compound  space group  case  theory  remark  result  expt.
Al3P2As  Imm2  -  GFN1-xTB (tight binding)  without LO-TO splitting  highest zone-center phonon frequency 402 cm-1  -
Cu2Se (copper(I) selenide)  Pn-3m, cubic  -  r2SCAN0  -  volume 23.5 Å³/atom  Cu2Se (F-43m): volume = 16.60 Å³/atom (diffraction)
RaSrSTe  R3m, rhombohedral  -  HSE06  -  calculated smallest direct gap 2.977 eV  -
CsCaP  P4/nmm  at 2 GPa  MS-PBEl  -  volume 33.8 Å³/atom  -
SrAg2P2  I4/mmm  -  HISS  -  density of states within about 0.2 eV of the Fermi level 0.126 states/eV per atom  -
Cd2In2O5  R3m, rhombohedral  -  r2SCAN  -  volume 14.7 Å³/atom  -
TiVGe  P4/nmm  -  WC  -  density of states within about 0.4 eV of the Fermi level 0.597 states/eV per atom  -
W6SiAs  Pm-3, cubic  -  r2SCAN  -  electron-phonon coupling constant λ 0.785; electrons' mean free path at 300 K 3.949 nm  -
Sr2PdAgP2  P-6m2, hexagonal  -  PET-OMat-S (machine-learned potential)  without LO-TO splitting  highest zone-center phonon frequency 254 cm-1  -
SrPbFeNbO6  F-43m  -  r2SCAN  not the ground state  lattice constant a 7.977 Å; density 7.060 g/cm³; mean distance to the nearest neighbour 2.151 Å  -
ordered In0.5Al0.5P  P-4m2, tetragonal  biaxially strained by +3% in the (100) plane  HSE06  -  calculated band gap 1.83 eV  In0.5Al0.5P (alloy, F-43m): smallest direct gap = 2.69 eV (film, 5 K)
BiInO3  Pmc21  -  HSE06  -  volume 15.5 Å³/atom  BiInO3 (Pna21): volume = 13.99 Å³/atom (diffraction)
LiMgBi  R-3m  -  PET-OMat-S (machine-learned potential)  -  lowest optical phonon at the zone centre (negative if imaginary) 32.88 cm⁻¹  -
Au6LiAg  Cmmm, orthorhombic  +1.5% uniaxial strain parallel to [010]  HSE03+SOC  -  density of states within about 0.2 eV of the Fermi level 0.230 states/eV per atom  -
Sc4Al3GaO12  P-1  -  HSE06  -  volume 9.4 Å³/atom  -
Ca4Au4AsP3  Fmm2  -  r2SCAN  -  mean distance from P to its 3 nearest neighbours 2.423 Å  -